Simulation summary

orthorhombic AgCNS in Pnnm, orthorhombic, under biaxial strain of -3% in the (001) plane | LDA | atomic volume: 18.1 A^3/atom [expt.: unstrained AgCNS (Pnnm): volume 20.16 Å³/atom (diffraction)]
LuScCu4O8 in I-4, tetragonal | HISS | DOS near E_F (about ±0.4 eV): 0.123 states/eV per atom | spin polarization ratio near the Fermi energy: 100 % | highest spin magnetic moment among all atomic sites: 0.522 μ_B | enthalpy of mixing ΔH_mix from the I41/a end members ScCu2O4 and LuCu2O4: 2.143 meV atom⁻¹
WAu5 in Cmmm, orthorhombic, constrained to the WIr5 lattice | r2SCAN | DOS near E_F (about ±0.2 eV): 0.834 states/eV per atom
PdNiIn in P4/nmm | r2SCAN | ΔE_f: -0.22 eV atom⁻¹
AuN2Te in P-1, triclinic | r2SCAN+D3(BJ) | atomic volume: 26.1 A^3/atom
GdGa3O6 in C2/m, monoclinic | PBEsol | ΔE_f: -2.25 eV atom⁻¹
Cs2HgSiSe4 in I-42m, tetragonal | r2SCAN (remark: doubtful) | electron effective mass: 0.40 m_e
Bi2Se2IBr in Pm, monoclinic, +2.4% strain applied along the [001] axis | HSE06+D3 | min. optical phonon freq. at Γ (imag. as negative): 37.51 cm^-1